Computed values

With DFT (PBE), we obtain for NbZrGe2O8 (#115) (at p = 3 GPa) (remark: doubtful) a density of states within about 0.4 eV of the Fermi level of 0.175 states/eV per atom.
Calculations on ZnSiN2 (zinc silicon nitride) (#187) (at p = 8 GPa) with rev-vdW-DF2 yield a volume of 11 Å³/atom.
Calculations on ordered In0.5Ga0.5S (#160) ((0001) in-plane biaxial strain of -1%) with PBE+D3(BJ) yield a hole mass (harmonic mean over directions) of 0.335 m_e, an energy relative to the unstrained cell of 1.809 meV/atom and a mean in-plane stress, positive in tension of -1.139 GPa.
Calculations on ordered Sn0.5Ge0.5Te (#123) with DFT (PBE) yield a volume of 30 Å³/atom.
With DFT (PBEsol), we obtain for GeSi2C2Sn (#156) (-0.8% strain applied along the [11-20] axis) a volume of 15 Å³/atom.
Calculations on Sc2GaN3 (#139) with GW (G₀W₀@PBE) yield a calculated band gap of 1.3 eV.
Calculations on BaZnO2 (barium zincate) (#152) ((0001) in-plane biaxial strain of +1.5%) with rigid-ion Morse (force field) yield a volume of 17 Å³/atom. As measured, unstrained BaZnO2 (P3121) has a volume of 16.84 Å³/atom (diffraction).
With DFT (PBEsol), we obtain for T2-Ta5B2Si (#140) a volume of 14 Å³/atom.
With rSCAN, we obtain for RuAs (P63mc) (remark: doubtful: it includes the strain energy of another functional's geometry) an energy relative to the Pnma structure of 414.9 meV/atom.
Calculations on ordered Rh2Sb0.5As0.5 (#166) with r2SCAN+rVV10 yield a density of states within about 0.2 eV of the Fermi level of 0.371 states/eV per atom.
Calculations on half-Heusler HfPtGe with PET-OMat-S+D3(BJ) (machine-learned potential) yield a shear modulus (Hill average) of 59.72 GPa, a Young's modulus (Hill average) of 160.4 GPa, an elastic constant C11 of 227.2 GPa, an elastic constant C12 of 141.4 GPa, an elastic constant C44 of 74.58 GPa and a Poisson's ratio (Hill average) of 0.343.
With rigid-ion Morse (force field), we obtain for CrFeO3 (#161) a volume of 10 Å³/atom.